| formula | symmetry | system | theory | remark | result | experiment |
|---|---|---|---|---|---|---|
| orthorhombic SrSnO3 | #62 | - | PBE+D3(BJ) | doubtful: it includes the strain energy of another functional's geometry | formation energy -2.2 eV atom⁻¹ | - |
| rhombohedral ordered Zr0.5Ti0.5N | #166 | +3% biaxial strain in the (0001) plane, other dimensions held | PET-OMAD-S (machine-learned potential) | - | E_strain 31.66 meV per atom; mean in-plane normal stress in the tension-positive convention 15.12 GPa | - |
| orthorhombic Si2N2O | #44 | - | PBE+U | - | calculated minimum vertical band gap 4.665 eV | - |
| orthorhombic ordered In0.75Ga0.25As0.75Sb0.25 | #25 | on the lattice of In3GaP3Sb | PBEsol | - | average distance from each atom to its closest neighbor 2.510 Å; average nearest-neighbor distance at the 4-coordinate As site 2.521 Å | - |
| tetragonal PbTiO3 | P4mm | +1.5% biaxial strain in the (001) plane | PBEsol | - | calculated bandgap 1.6 eV | - |
| tetragonal AlPO4 | #82 | - | PET-OMat-S (machine-learned potential) | - | V/N 16 Å³/atom | volume = 12.94 Å³/atom (diffraction) |
| monoclinic ordered MgS0.75Te0.25 | #6 | - | PBEsol | - | calculated bandgap 2.0 eV | - |
| tetragonal CdCoF4 | #88 | - | PBE+U | - | cell length a 5.314 Å; c-axis length 11.00 Å | - |
| orthorhombic Pb3HfSn2O9 | #65 | - | MACE-MPA-0 (machine-learned potential) | - | lowest optical-branch frequency at the BZ center (negative for an imaginary mode) -126.9 1/cm | - |
| trigonal InB2Sb2As | #156 | at 6 GPa | r2SCAN | - | cell length a 3.799 Å; c-axis length 9.626 Å; ρ 6.279 g/cm^3; average distance from each atom to its closest neighbor 2.229 Å; average nearest-neighbor distance at the 4-coordinate B site 2.264 Å | - |
| tetragonal Co3Fe | #123 | on the lattice of Pt3Fe | PBE | - | near-Fermi-level density of states (DOS, window half-width ≈ 0.4 eV) 1.900 states/eV per atom; DOS spin polarization near EF -43.27 %; largest atomic spin magnetic moment 3.005 Bohr magnetons | - |
| rhombohedral NbMoN2 | #166 | - | PET-MAD-S 1.6 (machine-learned potential) | doubtful: it relaxed to a cell whose proportions differ from the given one's by over 8% | formation energy -0.6 eV atom⁻¹ | - |